PBEsol gives Cr7Pb (space group I4/mmm) (remark: doubtful) a magnetic moment per atom of 0.24 μ_B/atom.
PET-MAD-S 1.6 (machine-learned potential) gives ordered SnS$_{0.6}$Te$_{0.4}$ (space group Immm, no. 71) an average volume per atom of 27.9 Å3/atom.
OFR2 gives BaSrCaFeO$_6$ (space group F-43m, no. 216) a formation energy per atom of -2.27 eV/atom.
HSE06+D3 gives Bi2Ga2Te3S3 (space group Pm) (on the lattice of Bi2In2Te3S3) a computed band-gap energy of 0.59 eV.
PBEsol predicts that NbZr2Ru4Ge2Si2 (space group Immm) has a DOS within ~0.4 eV of E$_F$ of 0.576 states/eV per atom, a Voigt–Reuss–Hill shear modulus of 90.05 GPa, a VRH Young's modulus of 235.7 GPa, a VRH Poisson's ratio of 0.309, a longitudinal acoustic velocity (polycrystalline average) of 6.150 km s⁻¹ and an aggregate shear-wave velocity V$_S$ of 3.235 km s⁻¹.
PBEsol gives HfPdNiAl (space group F-43m, no. 216) (remark: without LO-TO splitting) a maximum zone-center phonon frequency (no LO-TO splitting) of 259 cm⁻¹.
rev-vdW-DF2 gives Mo$_2$S$_2$SeTe (space group P3m1, no. 156) (-3% biaxial strain in the (0001) plane) a minimum optical phonon frequency ω$_{min}$ at the Γ point (imaginary modes negative) of 30.88 cm⁻¹.
TASK gives ZnInGaSe$_3$Te (space group P1, no. 1) a computed band-gap energy of 2.27 eV.
r²SCAN predicts that Pu$_2$InSi (space group P4/mmm, no. 123) (remark: not the ground state; doubtful) has a B$_0$ of 63 GPa.
MACE-MPA-0+D3(BJ) (machine-learned potential) gives CO$_2$ (space group R-3c, no. 167) an average volume per atom of 16.2 Å3/atom. As measured, CO2 (Pa-3) has a volume of 14.82 Å³/atom (150 K, diffraction).
PET-MAD-S 1.6 (machine-learned potential) predicts that Nb2Au3 (space group I4/mmm) has a B$_0$ of 153 GPa.
r²SCAN gives Sr$_2$ZrTiO$_6$ (space group C2/m, no. 12) (remark: doubtful) a hole conductivity effective mass (directional harmonic mean) of 1.952 m0.
optB88-vdW predicts that C18H16S2 (space group P21/c) (at 3 GPa) has a computed minimum direct energy gap of 2.524 eV.
PBEsol predicts that CdHg2Zn3Se6 (space group Pmm2) has a median energy of optical excitations of 3.774 eV.
PBEsol gives Na2NiO3 (space group C2/m) an average Ni-site bond length (6 nearest neighbors) of 1.919 Å.
LDA predicts that In3Al3As5Sb (space group P3m1) (remark: doubtful: it includes the strain energy of another functional's geometry) has a formation energy per atom of -0.26 eV/atom.